crystal; symmetry; case; functional; cell volume per atom [A^3/atom]; expt.
ruthenium metal; Fm-3m; -; AM05; 13.3; Ru (P63/mmc): volume = 13.57 Å³/atom (diffraction)
Ga3AlP4; P3m1; +1% uniaxial strain along [0001]; GFN1-xTB (tight binding); 22.4; -
Hf3C2N; C2/m; +2.25% biaxial strain in the (010) plane; r²SCAN; 12.6; -
Cu1 N2 Rb1 Ti1; P-4m2; +0.8% equibiaxial strain in (110); GGA-PBEsol; 16.6; -
Mg2 O3 Zn1; P-6m2; -1% equibiaxial strain in (0001); rigid-ion Morse (force field); 11.0; -
Cd1 Mg1 O4 Zn2; R3m; -; PET-OMat-S (machine-learned potential); 13.4; -
F6 Ge1 K1 Na1; F-43m; -0.5% equibiaxial strain in (001); GGA-PBEsol; 15.0; -
As1 Ga1 In1 N1; P3m1; -; GGA-PBE; 19.6; -
Co1 Ni6 Pt1 Si4; Pm; ε_[010] = +0.8%, uniaxial; GGA-PBE; 11.5; -
GeSi3C4; Pmm2; at 4 GPa; GFN1-xTB (tight binding); 11.6; -
Pb3 Se2 Sn1 Te2; Pm; -; GFN1-xTB (tight binding); 27.4; -
N2 Ru1 Ta1; P-3m1; -; GGA-PBE; 10.4; -